crystal & symmetry & system & theory & remark & result & expt. \\
\hline
Ba₅V₅O₁₄(112̄0) surface & P3̄m1 & - & RPBE & on (11−20), C next to Ba and V, H to O & RPBE dissociative adsorption energy of CH₄ (adjacent fragments) 0.10 eV & - \\
Ag₂CdGeTe₃Se & Cm & - & HSE06 & - & calculated electronic band gap 0.64 eV & - \\
CaBe₂N₂(001) surface & I4/mcm & - & r2SCAN & may be polar & E_surf 2.12 J/m2 & - \\
CaMnTi2O6 & R3 & - & r2SCAN+U & - & largest local moment 4.17 μB; magnetisation μ0M 0.00 T; ferromagnetic stabilization energy relative to the lowest competing magnetic order -2 meV per magnetic atom & - \\
Cr₄SiS₈ & F4̄3m & - & r2SCAN & - & largest local moment 2.72 μB; magnetisation μ0M 0.00 T; ferromagnetic stabilization energy relative to the lowest competing magnetic order -14 meV per magnetic atom & - \\
Ca₂Cl₃F(201̄) surface & C2/m & - & band alignment in G0W0 (on r2SCAN's bands) & - & G0W0 ionization potential of the most stable surface 9.80 eV; one-shot GW electron affinity at the most stable facet 1.43 eV & - \\
Ta₂VC₃ & P3̄m1 & neutral carbon vacancy (Vac_C) & r2SCAN & - & change in net magnetic moment per vacancy 0.02 μB & - \\
Cs₂Cd₂Te₂S & C2/m & - & r2SCAN+rVV10 & - & modulus of rigidity 11 GPa; Young's modulus 27 GPa & - \\
hexagonal MnNiGa & P63/mmc & (11-20) surface, slab: large & learned potential, on a structure that it relaxed and DFT didn't & - & E_ads(O) from an ML potential on its own relaxed geometry without DFT relaxation -0.625 eV & - \\
BaCu₂Te₂ & Pnma & neutral copper vacancy (VCu), Cu-rich conditions & r2SCAN & - & defect formation enthalpy ΔHf -0.34 eV & - \\
TaRhSi(012) surface & Pnma & - & r2SCAN+rVV10 & - & E_vac − EF 4.51 eV & - \\
1T-HfTe2 & P-3m1 & - & r2SCAN+D4 & - & theoretical density 7.63 g/cc; electronic DOS g(EF) 0.097 per eV per atom & - \\
Cs₂PdC₂ & P3̄m1 & - & r2SCAN & - & average volume per atom 29.5 Å^3/atom & volume 29.02 Å³/atom (diffraction) \\
monoclinic GdNbO₄ & - & - & HSE06, on the structure from r2SCAN & - & electronic part of the relative permittivity (εel) 4.31 & - \\
BaPd₃Zn₂ & P6/mmm & neutral barium vacancy (VBa) & r2SCAN & - & change in net magnetic moment per vacancy 0.00 μB & - \\
CoSi₄(101) surface & I4/mmm & ISPIN = 1 & r2SCAN & - & E_vac − EF 4.78 eV & - \\